Calculated properties

AgRu3 in I4/mmm; DFT-PBE; density of states within about 0.2 eV of the Fermi energy 1.371 states/eV per atom; Fermi-surface average of v_F 3.513 10⁵ m/s
tetragonal Ga₂AlNAs₂ in No. 119, -1% equibiaxial strain in (001); DFT-PBEsol; lattice parameter a 3.706 Å; c 15.92 Å; D_calc 5.017 g/cc; average distance from each atom to its closest neighbor 2.238 Å; minimum first-shell distance around Al 2.392 Å; maximum first-shell Al–neighbour separation r_max 2.392 Å
TiMo in Pm-3m; EAM (force field); longitudinal acoustic velocity (polycrystalline average) 6.327 km s⁻¹; transverse elastic wave velocity in the polycrystal 3.425 km s⁻¹; Debye temperature (elastic) 448.2 K
β-WB in No. 63; LDA (VWN); density of states within about 0.2 eV of the Fermi energy 0.402 states/eV per atom; Fermi-surface average of v_F 6.554 10⁵ m/s
trigonal BaGaGeH in No. 156; DFT-PBEsol; bulk modulus B_0 49 GPa
tetragonal HfTiH₄ (hafnium titanium hydride) in No. 123; TPSS; density of states within about 0.4 eV of the Fermi energy 0.298 states/eV per atom
half-Heusler LiMgP in No. 216; optB88-vdW; calculated smallest valence-to-conduction band gap at the same k-point 2.253 eV
layered LiCoO₂ in No. 166, +1.2% equibiaxial strain in (0001); DFT-PBEsol; cell volume per atom 8.0 Å3/atom; vs experimental value: unstrained LiCoO2 (R-3m): volume 8.04 Å³/atom (298 K, diffraction)
cubic RhAl₃ intermetallic in No. 221; DFT-PBEsol (remark: without LO-TO splitting); highest phonon wavenumber at q = 0 (without LO–TO splitting) 370 1/cm
trigonal YScInN₃ (yttrium scandium indium nitride) in No. 156; PBEsol on HSE06 bands + SOC; isotropic average of the electron mobility at T = 300 K 171.8 cm²/(V s); 300 K electron mobility parallel to the basal plane 177.9 cm²/(V s); electron mobility along the c axis at 300 K 159.6 cm²/(V s); orientation-averaged mobility of holes at 300 K 114.2 cm²/(V s); μ_h,ab (300 K) 99.45 cm²/(V s); 300 K hole mobility along the crystallographic c axis 143.7 cm²/(V s)
rock-salt HfC, +2% (001) biaxial strain, out-of-plane dimension fixed; PET-OMAD-S (machine-learned potential); strain energy per atom 17.02 meV per atom; average in-plane stress (σ_xx + σ_yy)/2 (tensile > 0) 10.84 GPa
cubic antiperovskite MgCNi₃, at a pressure of 12 GPa; DFT (LDA); cell volume per atom 9.9 Å3/atom
rock-salt ZrC in No. 225; DFT (r2SCAN) (remark: without LO-TO splitting); highest phonon wavenumber at q = 0 (without LO–TO splitting) 405 1/cm; vs experimental value: zone-centre TO phonon 13 THz (zone-centre optical mode, TO and LO not distinguished)
trigonal VNbCN in No. 156; DFT-PBEsol; lowest ω_opt(Γ) (< 0 if imaginary) 200.6 1/cm; phonon-limited in-plane resistivity ρ_ab at 300 K 21.83 uOhm cm; phonon-induced electrical resistivity in the c direction at 300 K 24.20 uOhm cm; λ_e-ph 0.497; conduction-electron mean free path at 300 K 4.895 nm
ScInAlN3 in P3m1; GW (G₀W₀@PBEsol); calculated smallest valence-to-conduction band gap at the same k-point 3.582 eV
MgGeO3 in R-3c; DFT-PBEsol; lowest ω_opt(Γ) (< 0 if imaginary) -110.1 1/cm; mean high-frequency relative permittivity 3.889; static refractive index n(0) averaged over directions 1.972; birefringence (n_e − n_o) -0.064; vs experimental value: MgGeO3 (phase not stated): refractive index 1.759 (at 589 nm, greatest principal value)
C15 ZrMo₂; DFT-PBEsol; ν_VRH 0.365; longitudinal acoustic velocity (polycrystalline average) 5.672 km s⁻¹; transverse elastic wave velocity in the polycrystal 2.611 km s⁻¹; Debye temperature (elastic) 335.3 K; vs experimental value: longitudinal speed of sound 5.733 km/s (polycrystal, 99.3% dense, ultrasonic), transverse speed of sound 2762 m/s, or 2.762 km/s (C15 Laves, polycrystal, sample with 5% Mo, 0.7% porosity, ultrasonic pulse-echo)
bcc Ta, +1.5% (001) biaxial strain, out-of-plane dimension fixed; DFT (r2SCAN); electrical resistivity at 300 K 16.5 uOhm cm; vs experimental value: unstrained Ta (bcc, Im-3m): resistivity 12.4 μΩ cm (293 K)
orthorhombic ScGa₂AlN₄ (scandium gallium aluminum nitride) in No. 65; rSCAN; cell volume per atom 9.6 Å3/atom
β-SiC, under uniaxial strain of -1.6% in the [110] direction; DFT (r2SCAN); electron effective mass 0.29 m_e; vs experimental value: unstrained SiC (cubic, F-43m): electron mass 0.345 m_e (average mass at X valley)
alpha-CaF₂; DFT (LDA) (remark: without LO-TO splitting); highest phonon wavenumber at q = 0 (without LO–TO splitting) 340 1/cm; vs experimental value: highest zone-centre phonon 323 cm⁻¹ (fluorite, single crystal, 300 K, Raman spectroscopy)
cubic ZnSe, under uniaxial strain of +1% in the [001] direction; DFT (LDA); calculated smallest valence-to-conduction band gap at the same k-point 1.068 eV; vs experimental value: unstrained ZnSe (F-43m): band gap 2.6 eV (0 K)
cubic Ca₂Pb intermetallic in No. 225; DFT (r2SCAN); calculated smallest valence-to-conduction band gap at the same k-point 0.974 eV; vs experimental value: Ca2Pb (Pnma): band gap 0.45 eV (approximate)
cubic TiWIrAl intermetallic in No. 216; PET-MAD-S 1.6 (machine-learned potential); cell volume per atom 14.9 Å3/atom
perovskite KMgF₃; DFT-PBEsol; G_VRH 47.93 GPa; Hill-averaged Young's modulus 118.4 GPa; elastic stiffness constant C11 141.7 GPa; elastic stiffness constant C12 40.97 GPa; elastic stiffness constant C44 46.36 GPa; vs experimental value: shear modulus 47 GPa (cubic perovskite), C11 138 GPa, C12 44.1 GPa (298 K, ultrasonic pulse superposition), C44 49.83 GPa
B3 BeTe, +2.25% (001) biaxial strain, out-of-plane dimension fixed; DFT-PBEsol; low-frequency dielectric constant 8.7
tetragonal ScAlN₂ (scandium aluminum nitride) in No. 115, in the unit cell of GaAlN₂; DFT-PBEsol; average distance from each atom to its closest neighbor 1.890 Å; avg. NN distance at the Sc site (4 neighbors) 1.994 Å
Y2ZnCu in Fm-3m; PET-OMAD-S (machine-learned potential); transverse elastic wave velocity in the polycrystal 2.284 km s⁻¹; Debye temperature (elastic) 275.1 K
cuprite (Cu₂O), at a pressure of 8 GPa; TPSS; direction-averaged hole mass m_h (harmonic mean) 0.332 m_e; vs experimental value: Cu2O (cuprite, Pn-3m) at ambient pressure: hole mass 0.58 m_e
calcite-type ZnCO₃, at a pressure of 10 GPa; DFT-PBEsol; G_VRH 67.99 GPa; Hill-averaged Young's modulus 181.2 GPa; elastic stiffness constant C11 334.5 GPa; elastic stiffness constant C12 158.1 GPa; elastic stiffness constant C13 126.6 GPa
chalcopyrite AgInTe₂; PET-OMAD-S (machine-learned potential); formation enthalpy -0.21 eV/atom; vs experimental value: formation enthalpy -115.1 kJ/mol (powder, 298 K, solid-state EMF at 420-489 K)
Pt2Al3 in P-3m1; PW91; cell volume per atom 16.4 Å3/atom